{"formula": "Pt5Au3", "sg": "R-3m, #166", "xc": "HSE06", "remark": "doubtful", "average DOS within approximately ±0.2 eV of the Fermi level [states/eV per atom]": 0.540}
{"formula": "RuGeO4", "sg": "Cmmm, #65", "case": "at the lattice parameters of RuWO4", "xc": "BEEF-vdW", "average DOS within approximately ±0.2 eV of the Fermi level [states/eV per atom]": 0.737}
{"formula": "VCo2Si", "sg": "Fm-3m", "xc": "HSE06", "average DOS within approximately ±0.2 eV of the Fermi level [states/eV per atom]": 0.294, "spin polarization ratio near the Fermi energy [%]": 99.80, "maximum site-projected spin moment [μ_B]": 1.379}
{"formula": "AlInN2", "sg": "P21/m, #11", "xc": "r²SCAN+D3(BJ)", "average DOS within approximately ±0.2 eV of the Fermi level [states/eV per atom]": 0.188}
{"formula": "PdNiPtSi2", "sg": "Pmc21, #26", "case": "biaxial ε_∥ = +2.4%, (100) plane", "xc": "rMS-RPBEl", "average DOS within approximately ±0.2 eV of the Fermi level [states/eV per atom]": 0.204}
{"formula": "SrMgAl4", "sg": "P6/mmm, #191", "case": "at the lattice parameters of SrMgGa4", "xc": "LDA", "average DOS within approximately ±0.2 eV of the Fermi level [states/eV per atom]": 0.402}
{"formula": "PdSe", "sg": "P63/mmc, #194", "xc": "HSE06", "average DOS within approximately ±0.2 eV of the Fermi level [states/eV per atom]": 0.273, "average Fermi velocity [10⁵ m/s]": 5.815}
{"formula": "rocksalt HfN", "sg": "Fm-3m, #225", "xc": "LAK", "average DOS within approximately ±0.2 eV of the Fermi level [states/eV per atom]": 0.301, "average Fermi velocity [10⁵ m/s]": 10.91}
{"formula": "CsCuCoS2", "sg": "I-4m2, #119", "case": "uniaxial strain ε = +1.5% along [001]", "xc": "optB86b-vdW", "average DOS within approximately ±0.2 eV of the Fermi level [states/eV per atom]": 0.822, "spin polarization ratio near the Fermi energy [%]": -49.47, "maximum site-projected spin moment [μ_B]": 1.866}
{"formula": "ClI", "sg": "P21/c, #14", "xc": "r²SCAN+rVV10", "average DOS within approximately ±0.2 eV of the Fermi level [states/eV per atom]": 0.513}
{"formula": "Co3CuAl4", "sg": "P2/m, #10", "case": "uniaxial strain ε = +1.2% along [001]", "xc": "r2SCAN", "average DOS within approximately ±0.2 eV of the Fermi level [states/eV per atom]": 0.496, "ΔE vs. the undeformed cell [meV per atom]": 1.347, "applied uniaxial stress (σ > 0 for tension) [GPa]": 3.115}
{"formula": "AgFeS2", "sg": "P63/mmc, #194", "xc": "PBEsol", "remark": "doubtful", "average DOS within approximately ±0.2 eV of the Fermi level [states/eV per atom]": 0.936}
{"formula": "YSc2Ge4", "sg": "Immm, #71", "xc": "PBEsol", "average DOS within approximately ±0.2 eV of the Fermi level [states/eV per atom]": 0.370, "VRH shear modulus G [GPa]": 37.54, "polycrystalline Young's modulus (Hill) [GPa]": 98.48, "Poisson's ratio (Hill)": 0.311, "polycrystalline P-wave velocity [km s⁻¹]": 4.889, "v_t (polycrystal) [km s⁻¹]": 2.558}
{"formula": "Sn2VSe5S", "sg": "Cm, #8", "xc": "LDA", "average DOS within approximately ±0.2 eV of the Fermi level [states/eV per atom]": 0.529, "spin polarization ratio near the Fermi energy [%]": 55.68, "maximum site-projected spin moment [μ_B]": 0.919}
{"formula": "NbCo2NiSi5", "sg": "P3m1, #156", "case": "uniaxial strain ε = +0.5% along [1-100]", "xc": "r2SCAN", "average DOS within approximately ±0.2 eV of the Fermi level [states/eV per atom]": 0.215, "ΔE vs. the undeformed cell [meV per atom]": 0.210, "applied uniaxial stress (σ > 0 for tension) [GPa]": 1.148}
{"formula": "Sb2Te3", "sg": "R-3m, #166", "case": "+1.5% equibiaxial strain in (10-10), other strain components zero", "xc": "rev-vdW-DF2", "average DOS within approximately ±0.2 eV of the Fermi level [states/eV per atom]": 0.261, "ΔE vs. the undeformed cell [meV per atom]": 3.921, "avg. in-plane stress (+ = tension) [GPa]": 1.297}
{"formula": "MgPt4PdSb", "sg": "P4/mmm, #123", "case": "+1.5% equibiaxial strain in (001), other strain components zero", "xc": "SCAN", "average DOS within approximately ±0.2 eV of the Fermi level [states/eV per atom]": 0.386}
{"formula": "L12 Mn3Ge", "sg": "Pm-3m, #221", "case": "+1.6% equibiaxial strain in (111), other strain components zero", "measured": "unstrained Mn3Ge (Pm-3m): ordered moment = 0.87 μB (powder, for Mn, saturation magnetisation per Mn)", "xc": "GAM", "average DOS within approximately ±0.2 eV of the Fermi level [states/eV per atom]": 1.161, "average Fermi velocity [10⁵ m/s]": 2.867, "spin polarization ratio near the Fermi energy [%]": -61.90, "maximum site-projected spin moment [μ_B]": 3.709, "ΔE vs. the undeformed cell [meV per atom]": 2.378, "avg. in-plane stress (+ = tension) [GPa]": 2.273}
{"formula": "MnCoCdSi", "sg": "P4mm, #99", "case": "biaxial ε_∥ = +2.4%, (100) plane", "xc": "PBEsol", "average DOS within approximately ±0.2 eV of the Fermi level [states/eV per atom]": 0.415, "average Fermi velocity [10⁵ m/s]": 4.030, "spin polarization ratio near the Fermi energy [%]": -5.10, "maximum site-projected spin moment [μ_B]": 2.536, "ΔE vs. the undeformed cell [meV per atom]": 12.80, "avg. in-plane stress (+ = tension) [GPa]": 6.378}
{"formula": "PtFeCo6", "sg": "Cmmm, #65", "xc": "AM05", "average DOS within approximately ±0.2 eV of the Fermi level [states/eV per atom]": 1.099, "spin polarization ratio near the Fermi energy [%]": -67.70, "maximum site-projected spin moment [μ_B]": 2.650}
{"formula": "PdNi4Ag", "sg": "F-43m, #216", "xc": "r2SCAN", "remark": "doubtful: a missing or small moment may come from starting with too little spin, or none", "average DOS within approximately ±0.2 eV of the Fermi level [states/eV per atom]": 1.238}
{"formula": "LaAlSi2", "sg": "P-3m1, #164", "xc": "LDA", "average DOS within approximately ±0.2 eV of the Fermi level [states/eV per atom]": 0.316}
{"formula": "Zr4TiMg5", "sg": "P4/mmm, #123", "case": "+2% equibiaxial strain in (001), other strain components zero", "xc": "HSE06", "average DOS within approximately ±0.2 eV of the Fermi level [states/eV per atom]": 0.399}
{"formula": "Cr2B", "sg": "I4/mcm, #140", "case": "uniaxial strain ε = +2% along [001]", "xc": "MN15-L", "average DOS within approximately ±0.2 eV of the Fermi level [states/eV per atom]": 0.711}